Simulation summary

Ta3Au5 in P4/mmm was studied in SevenNet-0 (machine-learned potential), where its lowest optical phonon at the zone centre (negative if imaginary) equals 43.85 cm⁻¹.

ordered ScSe0.2Te0.8 in R-3m was studied in PBEsol, where its volume equals 23.5 Å³ per atom.

FeCo3Ni in P21/m was studied in r²SCAN+rVV10, where its density of states within about 0.2 eV of the Fermi level equals 0.768 states/eV per atom, its spin polarisation near the Fermi level equals -63.79 % and its largest spin moment on one atom equals 2.973 μB.

Experiment gives unstrained Fe3Ga (Fm-3m) an ordered moment of 1.5 μB (for Fe, 298 K, site A). Within PBEsol, D019 Fe3Ga (+3% biaxial strain in the (0001) plane, other dimensions held) is found to have a density of states within about 0.2 eV of the Fermi level of 0.628 states/eV per atom, a spin polarisation near the Fermi level of -30.54 %, a largest spin moment on one atom of 2.235 μB, a magnetocrystalline anisotropy (positive for an easy axis) of -0.148 meV/atom, a magnetocrystalline anisotropy per volume (positive for an easy axis) of -1.933 MJ/m³ and an orbital moment of the most magnetic element of 0.055 μB.

YGe3 in I4/mmm (on the lattice of YSi3) was studied in MACE-MPA-0 (machine-learned potential), where its elastic constant C44 equals 60.28 GPa, its Poisson's ratio (Hill average) equals 0.354, its longitudinal speed of sound in a polycrystal equals 5.703 km/s, its transverse speed of sound in a polycrystal equals 2.710 km/s and its elastic Debye temperature equals 348.5 K.

HgCdSeTe in Fmm2 was studied in SOGGA, where its energy relative to the P-4m2 order equals -0.707 meV/atom.

TaNbV2O6 in R3 (no spin) was studied in r2SCAN, where its lattice constant a equals 4.969 Å, its lattice constant c equals 14.86 Å, its density equals 7.395 g/cm³ and its mean distance to the nearest neighbour equals 2.017 Å.

TiVPd10 in C2/m was studied in PBEsol+DMFT, where its largest lasting moment of a d shell in the paramagnet equals 1.261 μB, its largest instantaneous moment of a d shell equals 2.217 μB and its mass enhancement of the quasiparticles equals 1.621.

Within PBEsol, KAuSe2O8 in P-1 (remark: without LO-TO splitting) is found to have a highest zone-center phonon frequency of 950 cm⁻¹.

Within rVV10, TiFe4Ir in F-43m (-1.2% uniaxial strain along [001]) is found to have a net magnetic moment of 1.18 μB per atom.

Mg3In2Ge3 in Immm was studied in PET-OMAD-S (machine-learned potential), where its formation energy equals -0.05 eV per atom.

BaYRe4P4 in P4/mmm (at 3 GPa) was studied in MACE-MPA-0 (machine-learned potential), where its elastic constant C44 equals 51.05 GPa, its Poisson's ratio (Hill average) equals 0.332, its longitudinal speed of sound in a polycrystal equals 4.175 km/s, its transverse speed of sound in a polycrystal equals 2.096 km/s and its elastic Debye temperature equals 265.3 K.

Within TM, Ag4PbBi in F-43m is found to have a volume of 20.9 Å³ per atom.

Mg3ZnSTe3 in R3m was studied in HSE06, where its elastic constant C13 equals 27.20 GPa, its elastic constant C33 equals 72.33 GPa, its elastic constant C44 equals 14.98 GPa, its Poisson's ratio (Hill average) equals 0.329, its longitudinal speed of sound in a polycrystal equals 4.132 km/s and its transverse speed of sound in a polycrystal equals 2.087 km/s.

Within r2SCAN, Pd2AgCu2In in P-6m2 (at 12 GPa) is found to have a volume of 14.1 Å³ per atom.

Within r2SCAN, Y3Tl in Pm-3m is found to have a lowest optical phonon at the zone centre (negative if imaginary) of 81.81 cm⁻¹.

Experiment gives BaZrO3 (Pm-3m) a formation enthalpy of -1769 kJ/mol (cubic, 298 K). cubic barium zirconate (started as Pm-3m) was studied in PBEsol, where its formation energy equals -3.42 eV per atom.

Within r2SCAN, SrPb4Te2Se3 in Cm is found to have a formation energy of -0.91 eV per atom.

Within GW (G0W0 from r²SCAN), cubic potassium hexabromotellurate in Fm-3m (-3% uniaxial strain along [001], other dimensions held) is found to have a calculated smallest direct gap of 3.685 eV.

Within PET-OMAD-S (machine-learned potential), BaLuP2O8 in P-3m1 (+1% biaxial strain in the (0001) plane) is found to have an energy relative to the unstrained cell of 1.142 meV/atom and a mean in-plane stress, positive in tension of 1.114 GPa.

As measured, MoSe2 (1H monolayer, P63/mmc) has an electron mass of 0.8 m_e (monolayer, temperature dependence of Shubnikov-de Haas oscillation amplitude). molybdenum diselenide in P-6m2 (at 2 GPa) was studied in SOGGA11, where its mean electron effective mass equals 0.58 electron masses.

Within HSE06, Pb3Si13 in R3m (at 6 GPa) is found to have a calculated band gap of 0.00 eV.

Within r2SCAN, AlAsS2 in P2/c (at 1.5 GPa) is found to have a longest distance from As to its first shell of neighbours of 2.511 Å and a change in volume of -1.836 %.

zirconium ditelluride in P63mc (+2.4% uniaxial strain along [11-20]) was studied in rev-vdW-DF2, where its density of states within about 0.2 eV of the Fermi level equals 0.338 states/eV per atom, its energy relative to the unstrained cell equals 3.086 meV/atom and its uniaxial stress, positive in tension equals 1.391 GPa.

Within HISS, Ba6Au3Sb2As in C2/m (C2/m order) is found to have a calculated band gap of 1.06 eV.

Li7Ag2 in P-31m was studied in HSE06, where its lowest optical phonon at the zone centre (negative if imaginary) equals 75.29 cm⁻¹.

Within PBEsol, CaBiSbB2O7 in R3 (remark: doubtful) is found to have a hole mass (harmonic mean over directions) of 3.006 m_e.

Within DD-r²SCANH, LiAgAlInS4 in I-4 (+2.25% shear strain between [001] and [100]) is found to have a calculated smallest direct gap of 3.725 eV.

Within HSE06, CoNiAl2 in P4/mmm is found to have a density of states within about 0.2 eV of the Fermi level of 0.229 states/eV per atom and a mean Fermi velocity of 8.420 10⁵ m/s.

Measurements on OsO4 (C2) at ambient pressure find a volume of 16.43 Å³/atom (diffraction). osmium tetroxide in I-42m (at 1 GPa) was studied in HSE06+D3, where its volume equals 16.1 Å³ per atom.

Within BEEF-vdW, Be4Mg2SeTe5 in Cm (at 2 GPa) (remark: doubtful) is found to have a mean electron effective mass of 0.40 electron masses.

Within HSE06, ScCr2AlO6 in R3 (+1.6% uniaxial strain along [0001]) is found to have a net magnetic moment of 0.60 μB per atom.